First-principles data

When the (010) surface of TaPd6Cu5 (space group Cmmm) (17.6 Å film) is calculated with vdW-DF3-opt1 (remark: doubtful: it includes the strain energy of another functional's geometry), the surface energy is 1.80 J/m².
When Ru substituting for Ge in ilmenite-type MgGeO3 (space group R-3) (1 in 8) is calculated with hybrid DFT (HSE06), the calculated gap between filled and empty levels is 2.314 eV, the net spin moment of the cell is 2 μB and the largest spin moment on one atom is 1.621 μB.
When a (110)-oriented surface of cubic Hf₂RuRh (space group Fm-3m, No. 225) (t_film = 9.1 Å) is calculated with DFT (PBEsol), the density of states within about 0.2 eV of the Fermi level is 0.557 states/eV per atom.
We ran r2SCAN+D3(BJ) on Ta substituting for Ca (site 2 of 2) in two-layer pseudowollastonite (CaSiO3) (space group C2/c) (1 in 6) and found that its net spin moment of the cell is 3 μB and its largest spin moment on one atom is 1.478 μB.
When a neutral N monovacancy (V(N)) (site 2 of 3) in tetragonal ScGa₃Al₂N₆ (space group P-4m2, No. 115) (supercell of 48 atoms) is calculated with DFT (r2SCAN) (remark: doubtful: the moment doesn't fit the electron count, so bands are partly filled on this k-mesh), the net spin moment of the cell is 0.560 μB and the largest spin moment on one atom is 0.050 μB.
When a (100)-oriented surface of orthorhombic Sc₃Se₂S (space group Immm, No. 71) (t_film = 3.7 Å) is calculated with hybrid DFT (HSE06) (remark: doubtful: it includes the strain energy of another functional's geometry), the surface energy is 0.83 J/m².
We ran HISS on a (010)-oriented surface of monoclinic MgSn₅Te₆ (space group C2/m, No. 12) (t_film = 13.2 Å) and found that its electron affinity is 3.92 eV.
We ran PET-MAD-S 1.6 (machine-learned potential) on a neutral Se vacancy in CsAuCdSe2 (space group C2/m) (30-atom cell, from the pure elements) and found that its formation energy is 1.98 eV.
We ran PBEsol+DMFT on a Mo atom occupying a Si lattice site (Mo(Si)) (site 5 of 5) in 15R-SiC (2.86% Mo doping) and found that its largest lasting moment of a d shell in the paramagnet is 1.699 μB and its largest instantaneous moment of a d shell is 2.242 μB.
When a Ge atom occupying a Si lattice site (Ge(Si)) in tetragonal Co₂PdSi₂ (space group P4/mbm, No. 127) (1 in every 12 substituted) is calculated with DFT (PBEsol), the density of states within about 0.4 eV of the Fermi level is 0.551 states/eV per atom.
When a neutral Ni monovacancy (V(Ni)) in tetragonal Sc₃Pd₂Ni (space group P4/mmm, No. 123) (supercell of 24 atoms) is calculated with DFT (r2SCAN), the mean outward shift of the defect site's first shell of neighbours is -0.012 Å and the largest shift of a host atom is 0.060 Å.
When tetragonal Co₂B (space group I4/mcm, No. 140) is calculated with DFT (LDA), the density of states within about 0.4 eV of the Fermi level is 1.114 states/eV per atom, the spin polarisation near the Fermi level is -40.44 % and the largest spin moment on one atom is 0.786 μB. Experiment gives it an ordered moment of 0.764 μB (for Co, saturation magnetization).
We ran DFT (r2SCAN) on a Mn atom occupying a Ge lattice site (Mn(Ge)) in tetragonal Zr₃GeO₈ (space group I-42m, No. 121) (1 in every 4 substituted) and found that its net spin moment of the cell is 3 μB and its largest spin moment on one atom is 2.518 μB.
When Co substituting for Ni (site 4 of 6) in Mn4FeNi15 (space group P4/mmm) (6.67% Co) is calculated with DFT (PBEsol), the density of states within about 0.4 eV of the Fermi level is 1.071 states/eV per atom, the spin polarisation near the Fermi level is 7.71 %, the net spin moment of the cell is 23.32 μB and the largest spin moment on one atom is 3.126 μB.
When a neutral Te monovacancy (V(Te)) (site 2 of 4) in monoclinic TiMo₃Te₈ (space group Cm, No. 8) (supercell of 24 atoms) is calculated with HLE17, the density of states within about 0.4 eV of the Fermi level is 0.575 states/eV per atom.
We ran hybrid DFT (HSE06) on a (001)-oriented surface of tetragonal YRu₄P₂ (space group P4₂/mnm, No. 136) (t_film = 7.5 Å) (remark: doubtful: it includes the strain energy of another functional's geometry) and found that its surface energy is 2.44 J/m².